{"formula": "Cu2MnTiO6", "sg": "P1", "xc": "r2SCAN+U", "remark": "the magnetic order is undecided", "maximum on-site magnetic moment [μ_B]": 3.22, "μ_0M_s [T]": 0.00, "E(lowest non-FM order) − E(FM) [meV per magnetic atom]": -77}
{"formula": "MgCoNi (121)", "sg": "Imma", "xc": "DFT (r2SCAN)", "γ_surf [J m⁻²]": 1.8}
{"formula": "Cr2FeP3", "sg": "Pnma", "case": "double counting: fixed, bands: pbesol, kelvin: 600", "xc": "PBEsol+DMFT at 600 K with a fixed double counting", "proportion of states on the magnetic ions at the poorer edge of the DMFT band gap, defined as 0 if the gap is absent or set by a broad band [%]": 0.00}
{"formula": "As2Te3 (arsenic(III) telluride)", "sg": "R3c", "xc": "r2SCAN+D4", "cell volume per atom [Å3/atom]": 34, "measured": "As2Te3 (C2/m): volume = 28.25 Å³/atom (diffraction)"}
{"formula": "Hf4S5", "sg": "I4/mmm", "xc": "r2SCAN+rVV10", "magnetization M [μ_B/atom]": 0.0}
{"formula": "Zr3Os3Si2B (10-10)", "sg": "P-62m", "xc": "DFT (r2SCAN)", "γ_surf [J m⁻²]": 2.6}
{"formula": "CdZnSnSb2Te", "sg": "P3m1", "xc": "r2SCAN+rVV10", "magnetization M [μ_B/atom]": 0.0}
{"formula": "BeSn2N2", "sg": "P212121", "xc": "DFT (r2SCAN)", "formation energy [eV atom⁻¹]": -0.3}
{"formula": "ZnBeTe2", "sg": "I-42d", "case": "compare: mixture", "xc": "BEEF-vdW against the same mixture relaxed again", "E(compound) − E(competing-phase mixture) in BEEF-vdW [meV atom⁻¹]": 10}
{"formula": "Ga3AlO6", "sg": "C2", "xc": "DFT (r2SCAN)", "formation energy [eV atom⁻¹]": -2.4}
{"formula": "FePdF4", "sg": "C2/m", "xc": "r2SCAN+U", "formation energy [eV atom⁻¹]": -1.9}
{"formula": "Ac4NiMn3O12", "sg": "C2/m", "xc": "r2SCAN+U", "calculated VBM–CBM gap [eV]": 0.5}
{"formula": "LaZrF7", "sg": "C2/m", "xc": "r2SCAN+rVV10", "magnetization M [μ_B/atom]": 0.0}
{"formula": "Cu2Mg2O3", "sg": "P2", "xc": "DFT (r2SCAN)", "formation energy [eV atom⁻¹]": -1.9}
{"formula": "Ca2HfRuO6", "sg": "Cc", "xc": "DFT (r2SCAN)", "density ρ [g/cm³]": 6.29, "decomposition energy (negative if stable) [meV atom⁻¹]": 17, "atomisation energy per atom [eV atom⁻¹]": 6.23}
{"formula": "zinc-blende indium(III) arsenide", "xc": "hybrid DFT (HSE06)", "calculated smallest valence-to-conduction band separation at the same k-point [eV]": 0.43, "measured": "band gap = 0.36 eV"}